With DFT-PBE, we obtain for SnSi7 (space group P-43m) (remark: doubtful: the gap is so narrow that the bands may be inverted) a CBM effective mass of 0.24 m_0. With DFT (LDA), we obtain for Sc2YN3 (space group P-3m1) a ΔHf of -2.28 eV per atom. With DFT (LDA), we obtain for hcp Rh (space group P63/mmc) (remark: without LO-TO splitting) a highest phonon wavenumber at q = 0 (without LO–TO splitting) of 258 cm^-1. Calculations on zinc-blende ZnS (space group F-43m) (+2% biaxial strain in the (111) plane) with DFT-PBEsol (remark: doubtful) yield an average in-plane stress (tensile positive) of 2.895 GPa. Calculations on CuBiO₃ (space group R3̄c, no. 167) with SevenNet-l3i5 (machine-learned potential) yield a single-crystal elastic constant C44 of 43.84 GPa, a Poisson's ratio (Voigt–Reuss–Hill average) of 0.331, an aggregate compressional wave velocity VP of 4.255 km/s, an aggregate shear-wave velocity VS of 2.137 km/s and an elastic Debye temperature θD of 296.6 K. Calculations on TaW₂MoN₄ (space group P3m1, no. 156) (+1.2% isotropic strain within the (0001) plane) with DFT-PBEsol yield an εzz (z normal to the (0001) plane) of -1.067 %. Calculations on CdAl₄O₇ (space group C2/c, no. 15) (-1.2% [100] uniaxial strain) with DFT-r2SCAN yield a CBM effective mass of 0.42 m_0. Calculations on InGa₃Al₂N₆ (space group Cm, no. 8) ((001)-plane biaxial strain: +2%, cell clamped out of plane) with DFT-PBE yield an energy relative to the unstrained structure of 11.35 meV atom⁻¹ and an average in-plane stress (tensile positive) of 7.248 GPa. Calculations on wurtzite AlN with DFT (LDA) yield a cell volume per atom of 10.3 A^3/atom. Experiment gives it a volume of 10.43 Å³/atom (diffraction). Calculations on monoclinic ZrO2 (space group P21/c) with HSE06@PBE yield a calculated energy gap of 5.59 eV. When it is measured, the band gap is 5.83 eV (monoclinic, direct). With TPSS, we obtain for Ge2SbGaTe5 (space group P3m1) (-1% biaxial strain in the (0001) plane) a density of states within about 0.2 eV of the Fermi energy of 0.302 states/eV per atom. Calculations on InAlPSb (space group Pmm2, no. 25) (-1% [001] uniaxial strain) with DFT-PBEsol yield an a-axis lattice constant of 4.219 Å, a b-axis length of 4.287 Å, a lattice constant c of 5.948 Å, a mass density of 4.546 g/cm^3, an average nearest-neighbor distance of 2.520 Å and a d_min(P–first shell) of 2.435 Å. With DFT-r2SCAN, we obtain for LuFe₂ (space group Fd3̄m, no. 227) a net magnetic moment μ of 1.19 μB per atom. Experimentally, it has a saturation moment per atom of 0.99 μB (4.2 K, saturation magnetization). With MACE-MPA-0 (machine-learned potential), we obtain for B2 RhMn an aggregate compressional wave velocity VP of 5.650 km/s, an aggregate shear-wave velocity VS of 2.896 km/s and an elastic Debye temperature θD of 399.2 K. Calculations on K2PbZnBr6 (space group P4/mmm) (at 1.5 GPa) with DFT-PBE yield a cell volume per atom of 34.4 A^3/atom. Calculations on Si₃GeN₄SeO (space group P1, no. 1) (P1-ordered, unlike-pair fraction 46%) with MACE-MPA-0 (machine-learned potential) yield a cell volume per atom of 13.5 A^3/atom.